Q: What does a study of an altermagnet's splitting in HSE06 (with r²SCAN's k-mesh correction) give for Ca₂Cu₃O₄Cl₂ (space group I4/mmm) (remark: from a coarse k-mesh)?
A: The mean AM spin splitting at the HSE06 level is 0.035 eV.

Task: estimate the GGA-PBEsol result for SmCd2Ga2 (space group I4/mmm).
Answer: f → unoccupied band transition energy within Hubbard-I 6.0 eV

Task: estimate the r²SCAN result for Li₄Mg₃Hg (space group R3m).
Answer: ΔE_f -0.15 eV/atom

Task: estimate the r²SCAN+rVV10 result for Ba3MnSe5 (space group P63/m).
Answer: computed smallest valence-to-conduction band separation at the same k-point 0.75 eV

Q: What does r²SCAN+rVV10 give for alpha-chromium oxyhydroxide (space group R3m)?
A: The V/N is 8.6 Å³ per atom.
Experimentally, it has a volume of 8.67 Å³/atom (diffraction).

Task: estimate the r²SCAN result for lutetium oxybromide (LuOBr) (space group R3̄m).
Answer: crystallographic density D_x 7.29 g/cm³, energy relative to competing phases -74 meV atom⁻¹ and energy of cohesion 5.96 eV/atom

Q: What does r²SCAN give for Ti₃ZnN (space group Pm3̄m)?
A: The modulus of elasticity in shear is 99 GPa and the modulus of elasticity in tension is 250 GPa.

Task: estimate the r²SCAN+rVV10 result for Tl₂Cu₃Pd₂PtO₈ (space group C2/c).
Answer: crystallographic density D_x 8.97 g/cm³ and energy relative to competing phases 37 meV atom⁻¹